{"compound": "ordered Ba0.5Sr0.5HfO3", "space_group": "Pmm2", "method": "DFT (r2SCAN)", "volume [Å³ per atom]": 14.3}
{"compound": "CSi3", "space_group": "P3m1", "system": "-0.5% strain applied along the [0001] axis", "method": "DFT (PBE)", "lattice constant a [Å]": 3.416, "lattice constant c [Å]": 5.872, "density [g/cm³]": 2.694, "mean distance to the nearest neighbour [Å]": 2.031, "shortest distance from Si to its first shell of neighbours [Å]": 1.921, "longest distance from Si to its first shell of neighbours [Å]": 2.352}
{"compound": "tin dioxide (SnO2)", "space_group": "P3221", "lab value": "SnO2 (P42/mnm): band gap = 3.6 eV (bulk)", "method": "PBE0@PBE", "calculated band gap [eV]": 4.01}
{"compound": "HfO2", "space_group": "P42/nmc", "lab value": "HfO2 (phase not stated): formation enthalpy = -1113.7 kJ/mol", "method": "DFT-LDA", "remark": "doubtful: it includes the strain energy of another functional's geometry", "energy of formation [eV per atom]": -4.02}
{"compound": "CdHgSTe", "space_group": "R3m", "system": "at 1.5 GPa", "method": "PBEsol+D3", "remark": "without LO-TO splitting", "top optical phonon [cm⁻¹]": 298}
{"compound": "NbTiN2", "space_group": "P4/mmm", "system": "+2% biaxial strain in the (100) plane", "method": "MS2", "density of states within about 0.2 eV of the Fermi level [states/eV per atom]": 0.451, "mean Fermi velocity [10⁵ m/s]": 7.881}
{"compound": "lithium metathioborate (LiBS2)", "space_group": "P3m1", "system": "ε = +2% along [0001], all other strain components zero", "method": "DFT-LDA", "mean distance to the nearest neighbour [Å]": 1.953, "shortest distance from B to its first shell of neighbours [Å]": 1.757, "longest distance from B to its first shell of neighbours [Å]": 1.757}
{"compound": "RuS2", "space_group": "Pa-3", "system": "on the lattice of FeS2", "method": "DFT (PBEsol)", "mean electron mass [electron masses]": 0.30}
{"compound": "ordered Cd1.5Zn1.5CTe", "space_group": "Cmm2", "method": "PET-OMAD-S (machine-learned potential)", "lowest optical phonon at the zone centre (negative if imaginary) [cm⁻¹]": 12.82}
{"compound": "YFe2CoH6", "space_group": "Amm2", "method": "MACE-MPA-0 (machine-learned potential)", "remark": "doubtful: it relaxed to a cell whose proportions differ from the given one's by over 8%; without LO-TO splitting", "top optical phonon [cm⁻¹]": 1601}
{"compound": "B3Al2Sb5", "space_group": "I-4m2", "system": "-1% (001) biaxial strain", "method": "DFT (PBE)", "strain normal to the (001) plane [%]": 0.687}
{"compound": "HfMo3N4", "space_group": "P-3m1", "method": "DFT (r2SCAN)", "volume [Å³ per atom]": 10.4}
{"compound": "TiTa2NbN4", "space_group": "R3m", "system": "at 8 GPa", "method": "DFT (r2SCAN)", "density of states within about 0.2 eV of the Fermi level [states/eV per atom]": 0.406}
{"compound": "WMoSe4", "system": "sheet, +1% biaxial strain in its plane", "method": "hybrid DFT (HSE06)", "ionization potential [eV]": 5.64}
{"compound": "ordered SnSe0.5S1.5", "system": "isolated sheet", "method": "DFT (r2SCAN)", "electron affinity [eV]": 5.32}
{"compound": "westerveldite (iron arsenide)", "system": "+0.8% (001) biaxial strain", "method": "DFT (PBEsol)", "net moment [μB per atom]": 0.00}
{"compound": "Sr2TiMnO6", "space_group": "P4/mmm", "system": "-1% strain applied along the [100] axis", "method": "DFT (PBEsol)", "remark": "not the ground state", "volume [Å³ per atom]": 11.4}
{"compound": "ordered Si0.5Sn0.5", "space_group": "R3m", "method": "MACE-MPA-0 (machine-learned potential)", "volume [Å³ per atom]": 27.5}
{"compound": "Fe2Pt3Ni3", "space_group": "P4mm", "system": "+2% biaxial strain in the (001) plane", "method": "LDA (VWN)", "density of states within about 0.2 eV of the Fermi level [states/eV per atom]": 1.000, "spin polarisation near the Fermi level [%]": -51.30, "largest spin moment on one atom [μB]": 2.967}
{"compound": "ordered W0.25Mo0.75S2", "space_group": "Imm2", "system": "[100], [001] shear strain component = +1.8%", "method": "GFN1-xTB (tight binding)", "remark": "doubtful: it relaxed to a cell whose proportions differ from the given one's by over 8%", "mean electron mass [electron masses]": 0.84}
{"compound": "CaNi2Si2", "space_group": "I4/mmm", "system": "at 6 GPa", "method": "DFT (r2SCAN)", "density of states within about 0.2 eV of the Fermi level [states/eV per atom]": 0.533}
{"compound": "ordered Si0.5Ge0.5", "space_group": "P1", "system": "at 10 GPa", "lab value": "Si0.5Ge0.5 (diamond-type random alloy, Fd-3m): highest zone-centre phonon = 490 cm⁻¹ (film, 300 K, Raman scattering)", "method": "GFN1-xTB (tight binding)", "remark": "without LO-TO splitting", "top optical phonon [cm⁻¹]": 460}
{"compound": "Li3Co2NiO6", "space_group": "C2/m", "system": "+1.6% (001) biaxial strain, out-of-plane dimension fixed", "method": "DFT-LDA", "calculated band gap [eV]": 0.00}
{"compound": "ordered SrHf0.5Ti0.5O3", "space_group": "Pmm2", "system": "-1% strain applied along the [010] axis", "method": "DFT (PBEsol)", "mean electron mass [electron masses]": 1.51}
{"compound": "SnCuO2", "space_group": "P4/nmm", "method": "MACE-MPA-0 (machine-learned potential)", "remark": "doubtful: it includes the strain energy of another functional's geometry", "energy of formation [eV per atom]": -1.00}
{"compound": "PdTe", "space_group": "R-3m", "lab value": "PdTe (P63/mmc): volume = 21.17 Å³/atom (diffraction)", "method": "rev-vdW-DF2", "volume [Å³ per atom]": 22.8}
{"compound": "gamma-copper(I) bromide", "system": "+1.6% strain applied along the [110] axis", "lab value": "unstrained CuBr (F-43m): highest zone-centre phonon = 138 cm⁻¹ (single crystal, 80 K, Raman)", "method": "DFT (PBEsol)", "remark": "without LO-TO splitting", "top optical phonon [cm⁻¹]": 145}
{"compound": "CrMoN2", "space_group": "P-3m1", "method": "DFT-LDA", "remark": "doubtful: it includes the strain energy of another functional's geometry", "energy of formation [eV per atom]": -0.88}
{"compound": "RuNbO4", "space_group": "Cmmm", "system": "-0.8% strain applied along the [100] axis", "method": "DFT (PBE)", "longest distance from O to its first shell of neighbours [Å]": 2.047, "mean transverse strain [%]": 0.206}
{"compound": "ordered Hf0.5Ti0.5Si", "space_group": "P21/m", "system": "+3% (100) biaxial strain", "method": "DFT (r2SCAN)", "density of states within about 0.2 eV of the Fermi level [states/eV per atom]": 0.273}
{"compound": "alpha-Ti", "space_group": "P63/mmc", "system": "+1.5% uniaxial strain along [1-100]", "method": "revPBE", "lowest optical phonon at the zone centre (negative if imaginary) [cm⁻¹]": 135.9}
{"compound": "Mo3VSe4Te4", "space_group": "Cm", "system": "+1% strain applied along the [100] axis", "method": "DFT (PBEsol)", "density of states within about 0.4 eV of the Fermi level [states/eV per atom]": 0.498}